crystal & symmetry & case & functional & result & lab value \\
\hline
PbSr$_2$ & Fm$\bar{3}$m, cubic & - & HSE06 hybrid DFT & calculated band gap 0.78 eV & - \\
PdBeF$_6$ & P1, triclinic & - & r2SCAN+rVV10 & mean atomic volume 11.0 Å³/atom & - \\
In$_2$MgS$_4$ & P3m1, trigonal & - & r2SCAN meta-GGA & formation energy per atom -0.97 eV/atom & - \\
MnMo2O4 & Ima2 & - & r2SCAN meta-GGA & mean atomic volume 11.1 Å³/atom & - \\
HgScC$_2$O$_6$ & R$\bar{3}$, rhombohedral & - & r2SCAN meta-GGA & ρ$_{calc}$ 4.78 g/cm^3; energy relative to competing phases 73 meV atom⁻¹; cohesive energy 5.48 eV/atom & - \\
scheelite-type MoBaO$_4$ & - & - & G0W0 with the Bethe-Salpeter equation (from r2SCAN) & calculated optical energy gap from BSE on top of G0W0 4.53 eV; lowest G₀W₀-BSE excitation energy at Q = 0 4.53 eV; calculated exciton binding energy included in the optical gap 2.08 eV & band gap = 4.43 eV (Urbach fit of absorption edge) \\
Fe$_2$V$_3$TaB$_4$ & Amm2, orthorhombic & - & r2SCAN meta-GGA & ρ$_{calc}$ 8.21 g/cm^3; energy relative to competing phases 65 meV atom⁻¹; cohesive energy 6.27 eV/atom; N(E$_F$) 0.39 per eV per atom & - \\
Cu$_3$CsO$_2$ & P6$_3$/mmc, hexagonal & - & HSE06 hybrid DFT & calculated minimum direct band gap 2.55 eV & - \\
Rh$_2$NbSc & Fm$\bar{3}$m, cubic & - & DFT (PBE) & formation energy per atom -0.58 eV/atom & - \\
RhMnLa$_2$O$_6$ & P2$_1$/c, monoclinic & - & DFT (PBE) & magnetic moment 0.40 μ_B/atom & LaRh0.5Mn0.5O3 (perovskite, partially B-site disordered, Pnma): saturation moment per atom = 0.34 μB (film, 10 K, SQUID magnetometry) \\
CsCl-type CeTe & - & - & DFT (PBE) & magnetic moment 0.90 μ_B/atom & - \\
Pt$_4$BiTe$_3$ & Imm2, orthorhombic & - & r2SCAN meta-GGA & mean atomic volume 22.2 Å³/atom & - \\
LaHf4TaO12 & Imm2 & - & DFT (PBE) & ρ$_{calc}$ 7.50 g/cm^3; energy relative to competing phases 62 meV atom⁻¹; cohesive energy 7.52 eV/atom & - \\
NaAgThS3 & C2/m & - & r2SCAN+rVV10 & mean atomic volume 22.9 Å³/atom & - \\
RhGe$_3$O$_8$ & Cmmm, orthorhombic & double counting: following, kelvin: 600 & PBEsol+DMFT at 600 K with no U on the anions, paramagnetic & charge gap of the paramagnetic DMFT solution 0.0 eV; maximum single-axis long-lived local moment of the paramagnetic phase from DMFT 0.4 Bohr magnetons; largest single-axis instantaneous local moment from dynamical mean-field theory 1.30 Bohr magnetons & - \\
Au$_3$CsP$_6$ & P2/m, monoclinic & - & r2SCAN meta-GGA & formation energy per atom -0.32 eV/atom & - \\
CsLi5S3 & Cmcm & - & r2SCAN meta-GGA & calculated minimum direct band gap 4.24 eV & - \\
NbTl$_3$Te$_4$ & I$\bar{4}$3m, cubic & - & r2SCAN meta-GGA & mean atomic volume 36.9 Å³/atom & - \\
Pd$_3$BiO$_6$ & Cmmm, orthorhombic & - & r2SCAN+rVV10 & shear modulus 58 GPa; elastic modulus 158 GPa & - \\
matlockite-type YOCl & - & - & derived from G0W0 with the Bethe-Salpeter equation (from r2SCAN) & calculated distance of the optical gap E$_{opt}$ from 5.2 eV 1.55 eV & - \\
vacancy-ordered double perovskite Cs2WBr6 & Fm-3m & - & DFT (PBE) & maximum atomic magnetic moment μ$_{max}$ 1.29 Bohr magnetons; μ$_{0M}$ 0.07 T; spin polarization ratio at the Fermi energy (absolute value) 100 %; magnetic energy difference ΔE = E$_{other}$ − E$_{FM}$ (lowest-energy other order) 26 meV per magnetic atom & - \\
MnW$_8$Nb & R3m, rhombohedral & - & r2SCAN meta-GGA & maximum atomic magnetic moment μ$_{max}$ 3.10 Bohr magnetons; μ$_{0M}$ 0.00 T; spin polarization ratio at the Fermi energy (absolute value) 0.0 %; magnetic energy difference ΔE = E$_{other}$ − E$_{FM}$ (lowest-energy other order) -19 meV per magnetic atom & - \\
wurtzite MgTe & P6$_3$mc, hexagonal & - & HSE06 hybrid DFT & mean atomic volume 33.8 Å³/atom & volume = 33.00 Å³/atom (diffraction) \\
CuMn$_2$NaAs$_2$ & P4/nmm, tetragonal & - & r2SCAN meta-GGA & ρ$_{calc}$ 5.19 g/cm^3; energy relative to competing phases 46 meV atom⁻¹; cohesive energy 3.31 eV/atom & - \\
LiSnF3 & R3m & - & DD-r2SCANH with spin-orbit coupling & difference between the lowest direct and fundamental band gaps (E$_{dir}$ − E$_g$) in DD-r2SCANH 0.36 eV & - \\
Mn3Ni2Al & Cmmm & - & r2SCAN meta-GGA & mean atomic volume 13.1 Å³/atom & - \\
NbKSe$_2$ & P6$_3$/mmc, hexagonal & - & HSE06 hybrid DFT & calculated minimum direct band gap 1.43 eV & - \\
TlLiO$_2$ & I4$_1$/amd, tetragonal & - & r2SCAN meta-GGA & calculated band gap 0.63 eV & - \\
Hg$_3$IrK & Pm$\bar{3}$m, cubic & - & r2SCAN meta-GGA & ρ$_{calc}$ 9.52 g/cm^3; energy relative to competing phases 113 meV atom⁻¹; cohesive energy 1.97 eV/atom; N(E$_F$) 0.27 per eV per atom & - \\
LiAgO & I4/mmm & - & DFT (PBE) & magnetic moment 0.00 μ_B/atom & - \\
NbTiMgB$_6$ & P$\bar{6}$m2, hexagonal & - & r2SCAN meta-GGA & compression modulus 236 GPa & - \\
MoLiRb$_2$Cl$_6$ & R$\bar{3}$m, rhombohedral & - & PBEsol+DMFT at 600 K & proportion of states on the magnetic ions at that gap's poorer edge 80 % & - \\